Bi2PS2 in C2/m / r2SCAN / onset of strong absorption (10 per μm) 1.770 eV / reflectance at 589 nm 40.49 % / refractive index at 589 nm 4.338 / extinction coefficient at 589 nm 0.815 / refractive index at 193 nm 0.992 / extinction coefficient at 193 nm 2.144
ScMnGa in P4/nmm / PBEsol / density of states within about 0.2 eV of the Fermi level 0.975 states/eV per atom / spin polarisation near the Fermi level -18.17 % / largest spin moment on one atom 2.304 μB / magnetocrystalline anisotropy (positive for an easy axis) 0.101 meV/atom / magnetocrystalline anisotropy per volume (positive for an easy axis) 0.976 MJ/m³ / orbital moment of the most magnetic element 0.015 μB
Ba₃SrPd₂O₆ in C2 / HSE06 / theoretical smallest direct gap 1.914 eV
V₇Ni in Im3̄m / WC / density of states within about 0.2 eV of the Fermi level 1.241 states/eV per atom
Sc₈TeO₃ in I4mm / PBEsol / density of states within about 0.4 eV of the Fermi level 0.937 states/eV per atom
HfZr₂Ag in P4/mmm, biaxially strained by +2% in the (110) plane, cell otherwise fixed / PET-MAD-S 1.6 (machine-learned potential) / energy relative to the unstrained cell 9.983 meV/atom / mean in-plane stress, positive in tension 3.631 GPa
Pd₂PSb₂Cl in P2₁ / PBEsol / density of states within about 0.4 eV of the Fermi level 0.292 states/eV per atom
KNaLiAg3P2 in R3m, on the lattice of KNaLiAu3P2 / HSE06 / theoretical band gap 1.1 eV
Mg₃TiRh₄ in P4/mmm / r2SCAN / density of states within about 0.2 eV of the Fermi level 0.363 states/eV per atom
Be2BO3H in R-3c, +1.5% biaxial strain in the (0001) plane / r2SCAN / hole mass (harmonic mean over directions) 1.510 m_e / energy relative to the unstrained cell 5.168 meV/atom / mean in-plane stress, positive in tension 6.025 GPa
VNbTaO₆ in P4₂nm, ferromagnetic / r2SCAN / lattice constant a 4.774 Å / lattice constant c 9.090 Å / density 6.745 g/cm³ / mean distance to the nearest neighbour 1.996 Å
SnSeS in P4/mbm / HSE06 / density of states within about 0.4 eV of the Fermi level 0.043 states/eV per atom
CaP₂S₄ in I4/m, lattice parameters set to CaB₂S₄ values / PBEsol / density of states within about 0.2 eV of the Fermi level 0.375 states/eV per atom
Ge₃Cl₈ in F4̄3c / GW (G0W0 from PBE) / theoretical smallest direct gap 5.990 eV
Rb2SeI6 in Fm-3m / PBEsol / bulk modulus 14 GPa
R-niobium(V) oxide in C2/m / r2SCAN / theoretical smallest direct gap 3.311 eV; vs expt.: Nb2O5 (orthorhombic, Pbam): band gap 3.5 eV
InGaPSb in R3m, [112̄0] axis strained uniaxially by +3% / WC / theoretical band gap 0.0 eV
Rh₃PO₇ in R3m, lattice parameters set to Co₃PO₇ values / PBEsol+DMFT / largest lasting moment of a d shell in the paramagnet 0.201 μB / largest instantaneous moment of a d shell 1.303 μB / mass enhancement of the quasiparticles 1.283
In₂AlPAs₂ in P3̄m1 / r2SCAN / lattice constant a 3.870 Å / lattice constant c 9.553 Å / density 5.862 g/cm³ / mean distance to the nearest neighbour 2.686 Å
Cu2HgSiSe2Te2 in C2 / r2SCAN / density 6.280 g/cm³ / mean distance to the nearest neighbour 2.468 Å
MnZn3Te2Se2 in Cmm2 / PBEsol+DMFT (remark: not the ground state) / largest lasting moment of a d shell in the paramagnet 4.690 μB / largest instantaneous moment of a d shell 4.724 μB
CsMgIrCl₆ in P312 / PBEsol / shear modulus (Hill average) 8.60 GPa / Young's modulus (Hill average) 22.54 GPa / elastic constant C11 37.89 GPa / elastic constant C12 14.91 GPa / elastic constant C13 12.43 GPa
In₄Ga₂P₅As in P3m1, [11̄00] axis strained uniaxially by +4.5% / PET-MAD-S 1.6 (machine-learned potential) / volume 25 Å³/atom
Tl₂MnSnTe₄ in I4̄2m, biaxially strained by +2% in the (001) plane / HSEsol / theoretical band gap 1.1 eV
titanium nitride (TiN) in P6₃/mmc, at 1.5 gigapascals / HSE06 (remark: doubtful) / mean Fermi velocity 7.180 10⁵ m/s
HfTa₃V₄ in P4/mmm / PET-OMat-S (machine-learned potential) / lowest optical phonon at the zone centre (negative if imaginary) 79.35 cm⁻¹
foordite (tin niobate) / r2SCAN / volume 13 Å³/atom; vs expt.: volume 12.87 Å³/atom (diffraction)
Sc2MnTeO8 in Cmmm, spins alternating (010) planes / PBEsol / net moment 0.0 μB/atom
NbAuGa in P6₃/mmc / MS1 / density of states within about 0.2 eV of the Fermi level 0.581 states/eV per atom
CAsF₅N₂OSe₂ in P2₁/c / r2SCAN+D3(BJ) (remark: doubtful) / hole mass (harmonic mean over directions) 5.507 m_e
CsRbMnCl₄Br₂ in I4̄m2 / r2SCAN / net moment 0.3 μB/atom
InCoS₂ in R3̄m / r2SCAN / density of states within about 0.2 eV of the Fermi level 0.440 states/eV per atom / mean Fermi velocity 3.041 10⁵ m/s / shear modulus (Hill average) 32.62 GPa / Young's modulus (Hill average) 85.34 GPa / elastic constant C11 133.9 GPa / elastic constant C12 67.45 GPa